orthorhombic TaLu$_{3}$O$_{7}$ in C222$_{1}$, point defect $\mathrm{W_{Lu}}$
functional: the study of a defect in HSE06 (with r2SCAN's lattice and size correction)
donor level below the CBM (HSE06): 1.45 eV
HSE06 defect acceptor level above the VBM: 3.67 eV
HSE06-calculated depth ΔE of the deepest defect level from the closer of E$_{c}$ and E$_{v}$: 2.37 eV

orthorhombic ZrCuNaSe$_{3}$ in Cmcm, spin-paired calculation
functional: r2SCAN meta-GGA
calculated minimum direct band gap: 0.48 eV
experiment: ZrCuNaSe3 (Pnma): band gap 1.0 eV (powder, diffuse reflectance)

triclinic Ni$_{7}$CuS$_{16}$ in P$\bar{1}$
functional: HSEsol
enthalpy of formation: -0.58 eV/atom

MnBO3 in C2/c
functional: a learned potential, on slabs that it relaxed and DFT didn't
average surface energy of the equilibrium crystal shape from slabs relaxed with a machine-learned potential rather than DFT: 0.84 J/m^2
percentage area of the dominant form in the equilibrium habit, from slabs optimised with a machine-learned interatomic potential and not DFT: 47 %
equilibrium crystal shape (ECS) flatness (slabs relaxed by ML potential, not DFT): 1.68
Wulff shape elongation (MLIP-relaxed slabs, no DFT relaxation): 1.09
sphericity Ψ of the Wulff construction from slabs optimized with a machine-learned interatomic potential and not with DFT: 0.82

triclinic TcCd$_{7}$Ag$_{16}$Si$_{8}$O$_{32}$ in P1
functional: HSEsol
remark: the magnetic order is undecided
magnetic moment per atom: 0.05 μB/atom

hexagonal Hg$_{3}$Ca in P6$_{3}$/mmc
functional: r2SCAN+rVV10
magnetic moment per atom: 0.00 μB/atom

orthorhombic MgSr$_{3}$GeN$_{4}$ in Pnna
functional: r2SCAN meta-GGA
density: 4.68 g/cm³
ΔE vs. competing phases: -23 meV per atom
atomisation energy per atom: 4.20 eV/atom

orthorhombic NiHoSi$_{2}$ in Cmcm, (0 0 1)-oriented surface, spin-paired calculation
functional: r2SCAN meta-GGA
electron work function: 4.18 eV

AuScO2 in P63/mmc
functional: HSEsol
calculated E$_{g}$: 2.83 eV

TiSi2 in P6422
functional: r2SCAN meta-GGA
G: 129 GPa
elastic modulus: 301 GPa
experiment: TiSi2 (Fddd): shear modulus 116.9 GPa (single crystal, Hill average of Nakamura's measured elastic constants), Young's modulus 255.6 GPa (ceramic, 293 K, hot pressed, grain size 20-30 um)

double perovskite PtCoLa$_{2}$O$_{6}$
functional: r2SCAN+U
calculated E$_{g}$: 2.24 eV

orthorhombic NiNa$_{2}$P$_{2}$ in Cmcm, (1 1 0)-oriented surface
functional: the study of adsorption in HSE06+D4 (starting from r2SCAN's structures)
ΔE$_{ads}$(CO) at the HSE06-D4 level: -0.28 eV

V5AlC2 in Immm, (011) surface
functional: r2SCAN meta-GGA
electron work function: 3.87 eV

zircon-type VDyO$_{4}$
functional: r2SCAN meta-GGA
remark: 4f moments left out
magnetic moment per atom: 0.00 μB/atom

monoclinic Ag$_{2}$Ba$_{2}$Te$_{3}$ in C2/m
functional: r2SCAN+rVV10
enthalpy of formation: -1.23 eV/atom

triclinic GaZn$_{3}$AgS$_{5}$ in P1, (0 1 0)-oriented surface
functional: r2SCAN meta-GGA
surface formation energy: 0.42 J/m^2

monoclinic Sb$_{2}$TeS$_{6}$ in C2/m, (2 0 $\bar{1}$)-oriented surface
functional: r2SCAN+D4
electron work function: 5.65 eV

orthorhombic Ni$_{3}$La$_{2}$Ge$_{5}$ in Ibam
functional: r2SCAN meta-GGA
G: 60 GPa
elastic modulus: 152 GPa

orthorhombic Hf$_{2}$CeN$_{4}$ in Pnma
functional: r2SCAN meta-GGA
enthalpy of formation: -1.78 eV/atom

tetragonal WCaSr$_{2}$O$_{6}$ in I4/m, (1 0 0)-oriented surface
functional: r2SCAN+rVV10
remark: about 0.5 eV less on a face of like energy; the crystal distorts in a learned potential
ionisation energy I at the semilocal level: 6.51 eV
EA (semi-local DFT): 3.01 eV

cubic RhSc$_{3}$O$_{6}$ in Ia$\bar{3}$
functional: an optimally tuned hybrid with spin-orbit coupling
calculated E$_{g}$: 3.19 eV

triclinic Cr$_{7}$LaBa$_{8}$F$_{40}$ in P1
functional: r2SCAN+U
incompressibility: 48 GPa

orthorhombic TiHf$_{2}$N in Immm
functional: DFT (PBEsol)
G: 85 GPa
elastic modulus: 218 GPa

cubic Rh$_{3}$Pu in Pm$\bar{3}$m
functional: r2SCAN meta-GGA
magnetic moment per atom: 0.00 μB/atom